First-principles data

DD-RSH-CAM predicts that monoclinic AlPS2Se2 [C2, #5] has a theoretical smallest direct gap of 3.359 eV.
GGA-PBEsol predicts that rhombohedral BaIrCuZn [R3m, #160] has a formation energy of -0.14 eV/atom.
HSE gives orthorhombic CdBe4S2Se3 [Imm2, #44] (uniaxial strain ε = -1.5% along [010]) a theoretical smallest direct gap of 3.021 eV.
GW (G₀W₀@PBE) gives rhombohedral ordered AlAs0.8Sb0.2 [R3m, #160] (using the Ga5As4Sb cell parameters) a theoretical smallest direct gap of 1.785 eV.
In experiments on AlP (F-43m), the formation enthalpy is -166.5 kJ/mol (single crystal, 298 K). r2SCAN+D3(BJ) gives zinc-blende AlP [F-43m] a formation energy of -0.74 eV/atom.
HSE gives cubic Cs2LiBiCl6 [Fm-3m, #225] a theoretical band gap of 4.55 eV.
GGA-PBEsol gives trigonal LiRuF6 [P312, #149] (-1.2% isotropic strain within the (0001) plane) a volume of 11.9 Å³/atom.
GGA-PBEsol predicts that tetragonal ScZrN2 [P4/mmm, #123] (ε = -1.5% along [110], all other strain components zero) (remark: without LO-TO splitting) has a highest zone-center phonon frequency of 553 cm-1.
GGA-PBEsol predicts that Au2Mg3 [R-3m] (remark: without LO-TO splitting) has a highest zone-center phonon frequency of 257 cm-1.
r²SCAN gives orthorhombic SnMoGe2 [Pmc21, #26] a density of 7.283 g/cm³, a mean distance to the nearest neighbour of 2.560 Å, a lattice constant a of 3.607 Å, a lattice constant b of 8.326 Å, a lattice constant c of 5.465 Å and a mean distance from the Mo site to its 4 nearest neighbours of 2.598 Å.
r²SCAN predicts that orthorhombic Ag2GeTe2S [Cmc21, #36] (remark: doubtful: the gap is so narrow that the bands may be inverted) has a hole mass (harmonic mean over directions) of 0.739 m_e.
GGA-PBEsol predicts that rhombohedral Sc2SbSe [R3m, #160] has an elastic Debye temperature of 323.3 K.
MVS gives tetragonal KNaLiVS4 [I-4, #82] a mean electron effective mass of 1.65 m_e.
PET-OMAD-S (machine-learned potential) predicts that hexagonal Zr3NbC2N2 [P-6m2, #187] has a formation energy of -1.32 eV/atom.
GGA-PBEsol gives orthorhombic Hg2MgTe3 [Imm2, #44] a lowest optical phonon at the zone centre (negative if imaginary) of 23.31 cm⁻¹, a mean lattice thermal conductivity at 300 K of 1.161 W/(m K) and a mean lattice thermal conductivity at 300 K with a single isotope of each element of 1.166 W/(m K).
LDA gives Hg2OS [Cm] (remark: doubtful: it includes the strain energy of another functional's geometry) a formation energy of -0.31 eV/atom.
PET-OMAD-S (machine-learned potential) gives tetragonal Ba3Al2Zn [P4/mmm, #123] (remark: without LO-TO splitting) a highest zone-center phonon frequency of 162 cm-1.
HISS+SOC predicts that cubic AuSnSb [F-43m, #216] has a density of states within about 0.2 eV of the Fermi level of 0.258 states/eV per atom and a mean Fermi velocity of 6.251 10⁵ m/s.
Experiment gives BaSi2 (Pnma) a bulk modulus of 27.94 GPa (powder, high-pressure X-ray diffraction). GGA-PBEsol predicts that trigonal BaSi2 has a bulk modulus of 58 GPa.
PBEsol on HSE06 bands+SOC gives B3NP2 [Imm2] (-3% uniaxial strain along [010]) (remark: doubtful) a hole mobility at 300 K (mean over directions) of 720.4 cm²/(V s) and a hole mobility at 300 K (across the stress, on average) of 1035 cm²/(V s).
PBEsol+DMFT predicts that RuPtO4 [Cmmm] (-1.2% biaxial strain in the (001) plane) has a largest lasting moment of a d shell in the paramagnet of 1.198 μB and a largest instantaneous moment of a d shell of 1.809 μB.
In the lab, unstrained Li2Te (Fm-3m) shows a volume of 22.93 Å³/atom (diffraction). PBEsol+D3(BJ) predicts that antifluorite Li2Te (-1% isotropic strain within the (001) plane) has a volume of 20.9 Å³/atom.
optB88-vdW predicts that monoclinic TeBr3 [Cm, #8] (external pressure of 1 GPa) has a lowest optical phonon at the zone centre (negative if imaginary) of 37.04 cm⁻¹.
HSE gives TiNbNi2Zn2 [P-3m1] (remark: without LO-TO splitting) a highest zone-center phonon frequency of 311 cm-1.
rVV10 gives trigonal Sn3S2Se4 [P-3m1, #164] a volume of 25.9 Å³/atom.
GGA-PBEsol gives rhombohedral ordered In0.4Al0.6As0.6P0.4 [R3m, #160] (-1% isotropic strain within the (0001) plane) (remark: without LO-TO splitting) a highest zone-center phonon frequency of 445 cm-1.
r²SCAN gives monoclinic LaSc5O9 [Cm, #8] (uniaxial strain ε = -0.8% along [010]) a lowest optical phonon at the zone centre (negative if imaginary) of 97.90 cm⁻¹, a mean electronic relative permittivity of 4.621 and a long-wavelength refractive index (mean over directions) of 2.150.
r²SCAN predicts that Na3In3SeS5 [P31m] (at 1.5 GPa) has a lowest optical phonon at the zone centre (negative if imaginary) of 86.21 cm⁻¹.
As measured, CaNi2As2 (I4/mmm) has a band gap of 0 eV (a metal, no gap). LDA predicts that tetragonal CaNi2As2 [I4/mmm, #139] has a theoretical band gap of 0.00 eV.
GGA-PBEsol gives monoclinic ordered SrZn1.5Cd0.5GeSi [C2, #5] a volume of 20.0 Å³/atom.
rev-vdW-DF2 gives orthorhombic LaYRu2Ge2Si4 [Amm2, #38] (remark: doubtful: it includes the strain energy of another functional's geometry) an energy of mixing from LaRuGeSi2 and YRuGeSi2 in the I4mm structure of 2.735 meV/atom.
PET-MAD-S 1.6 (machine-learned potential) gives tetragonal La2RhZnC [P4/mmm, #123] a formation energy of -0.44 eV/atom.